Compound, Symmetry, Case, Functional, Remark, Result, expt.
Pt3TeSSe4, "Cm, monoclinic", -, DFT-r2SCAN, -, electronic density of states near the Fermi level (within about 0.2 eV) 0.217 states/eV per atom, -
CuNiAuZn, "F-43m, cubic", in the PdNiAuZn lattice, DFT-PBE, -, computed E_gap 0.00 eV, -
LuYAl2O6, "R32, rhombohedral", under 6 GPa pressure, rev-vdW-DF2, -, computed min. direct gap 5.365 eV, -
La2YAlO6, "R-3, rhombohedral", -, SevenNet-0+D3(BJ) (machine-learned potential), -, B0 141 GPa, -
HgPbSe2, P3m1, -, MACE-MPA-0 (machine-learned potential), -, mean atomic volume 36.1 Å³/atom, -
AlCd2, "I4/mmm, tetragonal", in the AlAu2 lattice, MACE-MPA-0 (machine-learned potential), -, lowest q = 0 optical phonon frequency ν_opt (minus sign if imaginary) 149.0 1/cm, -
CdCr2S4 thiospinel, -, "+2.25% biaxial strain parallel to (001), zero out-of-plane strain", DFT-PBE, -, electron effective mass 0.24 m_0, -
TiWCN, "R3m, rhombohedral", in the TiNbCN lattice, PW91, -, electronic density of states near the Fermi level (within about 0.2 eV) 0.356 states/eV per atom; ⟨vF⟩ 5.780 10⁵ m/s, -
B3PAsSb, "P3m1, trigonal", -, mBJ, -, electron effective mass 0.33 m_0, -
L12 MgAg3, -, -, DFT-PBEsol, without LO-TO splitting, highest Γ-point phonon frequency 227 1/cm, -
Rb3YV2O8, "P-3m1, trigonal", -, PBE+U, -, mean atomic volume 18.4 Å³/atom, -
fluorite-type SnO2, -, -, DFT-r2SCAN, -, Voigt–Reuss–Hill shear modulus 66.88 GPa; polycrystalline Young's modulus (Hill) 182.6 GPa; single-crystal elastic constant C11 553.1 GPa; single-crystal elastic constant C12 62.50 GPa; single-crystal elastic constant C44 16.22 GPa, "SnO2 (P42/mnm): shear modulus 101.8 GPa (single crystal, average of measured elastic constants), Young's modulus 263 GPa (298 K)"